At the LDA level, a nanosheet of Sb2Te3 (space group No. 166) (3 layers) shows an ionization energy of 4.88 eV.
According to PBEsol+D3(BJ), wurtzite CdS(11-20) (space group No. 186) (8.3 Å film) has an ionization energy of 6.10 eV. Measurements on CdS (P63mc) find an ionisation energy of 7.26 eV (photoemission).
According to r2SCAN+D3(BJ), a nanosheet of ordered HfS1.25Se0.75 (space group No. 8) (1 layer) has an ionization energy of 6.26 eV.
At the PBEsol level, 4H-SiC(10-10) (8.0 Å film, hydrogen-capped) shows an ionization energy of 5.01 eV.